Calculated properties

With r2SCAN, we obtain for tetragonal BaSrTi2O6 [I4mm] ((001) plane strained biaxially by +1.2%) an effective mass of electrons of 0.65 m_0.

With PBE, we obtain for TiNbN2 [C2/m] (remark: doubtful: it includes the strain energy of another functional's geometry) an E_f of -1.35 eV/atom.

Calculations on Sr2ZrTiO6 [Pmm2] with MACE-MPA-0 (machine-learned potential) yield a cell volume per atom of 13.8 Å^3/atom.

With PBEsol, we obtain for monoclinic Zr4Ti3N7 [C2/m] ((001) plane strained biaxially by -2%) a cell volume per atom of 10.5 Å^3/atom.

Calculations on monoclinic WMo3Te8 [Pm] ((001) plane strained biaxially by +2%) with PBE+D3(BJ) yield an a-axis length of 6.432 Å, a unit-cell parameter b of 3.538 Å, a unit-cell edge length c of 13.03 Å, a ρ of 8.379 g cm⁻³, a mean nearest-neighbour (NN) spacing of 2.731 Å and a minimum distance from W to its nearest neighbors of 2.698 Å.

With PBE, we obtain for hexagonal Hf3Zr2NiSn3 [P63/mcm] an E_f of -0.49 eV/atom.

With r2SCAN, we obtain for a nanosheet of TaMoS2Se2 (isotropic in-plane strain of +2%) a vacuum work function of 5.77 eV.

Calculations on cubic CdZnAl4O8 [F-43m] with PBEsol yield a computed direct band gap of 3.199 eV.

With PBE, we obtain for orthorhombic BaSrZr2O6 [Amm2] ((001) plane strained biaxially by +4.5%) a computed direct band gap of 2.993 eV.

Calculations on zinc-blende CdSe with HSE06 yield a computed direct band gap of 1.227 eV. In experiments on CdSe (F-43m), the band gap is 1.7 eV (zincblende, 300 K).

With PBEsol, we obtain for CsSnI2Br perovskite [P4/mmm] (-2% uniaxial strain along [100]) a unit-cell edge length c of 5.747 Å, a ρ of 4.510 g cm⁻³, a mean nearest-neighbour (NN) spacing of 3.209 Å, a minimum distance from I to its nearest neighbors of 3.028 Å, a largest I–ligand distance in the first coordination shell of 3.096 Å and a mean transverse strain ε_trans of 0.052 %.

Calculations on ZrTiO4 [Cmmm] with PET-OMAD-S (machine-learned potential) (remark: without LO-TO splitting) yield a highest Γ-point phonon frequency of 772 cm⁻¹. Experiment gives ZrTiO4 (zirconium titanate, Zr/Ti disordered, Pbcn) a highest zone-centre phonon of 790 cm⁻¹ (powder, Raman spectroscopy).

Calculations on CoNiCu2 [P4mm] (-3.6% biaxial strain in the (001) plane) with LDA yield a cell volume per atom of 10.2 Å^3/atom.

Calculations on rhombohedral Al4As3 [R-3m] (in the unit cell of Sn4As3) with r2SCAN (remark: doubtful) yield a D(E) averaged from about 0.2 eV below to about 0.2 eV above EF of 0.351 states/eV per atom.

With HSE06, we obtain for hexagonal Sc2GaAlO6 [P-6m2] (P = 12 GPa) a computed E_gap of 5.63 eV.

With PBE, we obtain for tetragonal FeGa3 [P42/mnm] ((001) plane strained biaxially by +1.5%) a computed direct band gap of 0.702 eV.

Calculations on trigonal CdHgTe2 [P3m1] (P = 4 GPa) with PW91 yield a cell volume per atom of 33.6 Å^3/atom.

Calculations on InGa3Sb4 [R3m] with MACE-MPA-0 (machine-learned potential) yield an E_f of -0.14 eV/atom.

Calculations on tetragonal Ba2ScNbO6 [P4/mmm] with PBEsol yield a computed E_gap of 0.48 eV.

With PBE, we obtain for triclinic Mg4Zr2SnSiN8 [P1] a harmonic average of the effective mass of holes over crystal directions of 2.259 m_0.

Calculations on orthorhombic CoPt3Cu3 [Imm2] with PBE (remark: doubtful: it includes the strain energy of another functional's geometry) yield an E_f of 0.06 eV/atom.

Calculations on tetragonal MgScSe2I [I-4m2] (P = 3 GPa) with PBEsol (remark: without LO-TO splitting) yield a highest Γ-point phonon frequency of 321 cm⁻¹.

With vdW-DF2, we obtain for trigonal TaSnS2Se2 [P3m1] a D(E) averaged from about 0.2 eV below to about 0.2 eV above EF of 0.517 states/eV per atom.

With PBEsol, we obtain for CdZnS2 [P3m1] (+3% biaxial strain in the (11-20) plane) a harmonic average of the effective mass of holes over crystal directions of 0.405 m_0, a strain-induced change in total energy of 12.91 meV per atom and an average in-plane normal stress (+ tensile, − compressive) of 3.298 GPa.